Compound	Symmetry	System	Method	Remark	Result	experiment
ZnTiLa2Sb2O2	P-4m2, no. 115	-	r2SCAN	-	E_f -1.97 eV/atom	-
SnSbAs2	R3m, no. 160	-	r²SCAN+rVV10	-	E_f 0.06 eV/atom	-
AlIn3NSb3	P3m1, no. 156	cell parameters taken from In3AlNAs3	LAK	-	DOS within ~0.2 eV of EF 0.108 states/eV per atom	-
Ni6Co2FeMn3	Pmm2, no. 25	(001) plane strained biaxially by -1%	r2SCAN	doubtful: it relaxed to a cell whose proportions differ from the given one's by over 8%	V/N 11.4 Å3/atom	-
BaBF5	Pmn21, no. 31	(001) plane strained biaxially by +1%	HSE06	-	calculated minimum direct band gap 9.793 eV	-
NiSrSeO6	P312, no. 149	-	r2SCAN	-	elastic Debye temperature θD 509.1 K	-
Al4Ti2NiRh	Imm2, no. 44	-	PBEsol	without LO-TO splitting	ω_max(Γ) 408 cm⁻¹	-
WC-type zirconium monotelluride	-	-	PBEsol	-	DOS within ~0.2 eV of EF 0.162 states/eV per atom; average electron speed at the Fermi level 2.983 10⁵ m/s	-
MgSc2SiSe6	R-3	-	SevenNet-l3i5 (machine-learned potential)	-	V/N 23.0 Å3/atom	-
BaTiO3 (barium metatitanate)	I4/m, no. 87	-	r2SCAN	-	V/N 15.3 Å3/atom	BaTiO3 (R3m): volume 12.84 Å³/atom (diffraction)
Cs3FrH4O4	P1, no. 1	P1 ordering, 50% unlike pairs	PET-MAD-S 1.6 (machine-learned potential)	-	V/N 18.8 Å3/atom	-
HfNiLa2O6	R-3, no. 148	-	r²SCAN+rVV10	not the ground state	maximum local spin moment 1.687 μ_B	-
Ti2ZrGeO8	Cm, no. 8	at 2.5 gigapascals	r2SCAN	-	average electron effective mass 1.17 mₑ	-
Cu2CdSiS2Te2	C2	-	HSE06	-	calculated Eg 1.63 eV	-
ordered GeSe0.75Te0.25	Pm, no. 6	-	r²SCAN+rVV10	-	V/N 24.9 Å3/atom	-
MoNbTi2Se8	Cm, no. 8	-	rVV10	-	net spin moment 0.08 μ_B/atom	-
MgTe (magnesium telluride)	F-43m, no. 216	-3% uniaxial deformation along [111]	HSE06	-	calculated minimum direct band gap 3.135 eV; E_strained − E_unstrained 4.666 meV atom⁻¹; σ_uniaxial (tensile > 0) -1.412 GPa	unstrained MgTe (F-43m): band gap 3.6 eV
TaYMgCaO6	F-43m, no. 216	-	MS2	-	hole eff. mass (directional harmonic avg.) 1.117 mₑ	-
Ni5Au6	Immm, no. 71	-	r2SCAN	-	theoretical density 15.01 g/cm^3; average nearest-neighbor distance ⟨dNN⟩ 2.602 Å; a-axis lattice constant 4.167 Å; unit cell dimension b 6.317 Å; unit-cell edge length c 12.40 Å; average Ni-site bond length (first coordination sphere) 2.704 Å	-
ordered Mg0.5Cd0.5S	P3m1, no. 156	-	B3PW91	-	calculated minimum direct band gap 3.361 eV	-
Mg2SiS4	P-3m1, no. 164	-	r2SCAN	-	hole eff. mass (directional harmonic avg.) 2.427 mₑ	-
PuGa2	P6/mmm	+2.25% biaxial strain in the (11-20) plane, other dimensions held	PBEsol+SOC	-	DOS within ~0.2 eV of EF 2.010 states/eV per atom; maximum local spin moment 4.767 μ_B; largest orbital moment magnitude on any atom 2.358 μ_B	-
NbTiZrSb	I4/mmm, no. 139	-	r2SCAN	-	E_f -0.40 eV/atom	-
ZnBa3P2O	P4/mmm, no. 123	-	MS-B86bl	-	V/N 32.1 Å3/atom	-
Al4Ir5Hf	P4/mmm, no. 123	+2.25% uniaxial deformation along [001]	r2SCAN	-	a-axis lattice constant 2.955 Å; unit-cell edge length c 16.36 Å; theoretical density 14.50 g/cm^3; average nearest-neighbor distance ⟨dNN⟩ 2.619 Å; distance from hafnium to the closest atom in its first coordination shell 2.859 Å; first-shell Hf bond distance (max.) 2.955 Å	-
MnCuKCl6	P312, no. 149	-	PBEsol	-	maximum local spin moment 3.116 μ_B	-
GaZnRuIr	F-43m, no. 216	-	r2SCAN	-	a-axis lattice constant 6.010 Å; theoretical density 13.11 g/cm^3; average nearest-neighbor distance ⟨dNN⟩ 2.603 Å; distance from gallium to the closest atom in its first coordination shell 2.603 Å; first-shell Ga bond distance (max.) 2.603 Å	-
Cr2SrKRbO8	R3m, no. 160	(0001) plane strained biaxially by +3%	r2SCAN	-	average electron effective mass 3.09 mₑ	-
Zn2Au5Cd	I4/mmm, no. 139	-	LDA (VWN)	-	DOS within ~0.2 eV of EF 0.310 states/eV per atom	-
ordered In0.8Ga0.2Sb	I-4, no. 82	-	PBEsol	-	V/N 33.4 Å3/atom	-
NiPtCo2	P4/mmm, no. 123	-	SOGGA11	-	DOS within ~0.2 eV of EF 1.222 states/eV per atom; average electron speed at the Fermi level 2.859 10⁵ m/s; spin polarization ratio near the Fermi energy -69.63 %; maximum local spin moment 1.803 μ_B; magnetocrystalline anisotropy energy (positive for an easy axis) 0.214 meV atom⁻¹; magnetocrystalline anisotropy energy density (positive for an easy axis) 2.727 MJ/m³	-
Heusler MnNi2Sb	Fm-3m	+2% uniaxial strain along [001]	r2SCAN	-	net spin moment 1.06 μ_B/atom	unstrained MnNi2Sb (Fm-3m): saturation moment per atom 0.805 μB (low-temperature magnetization)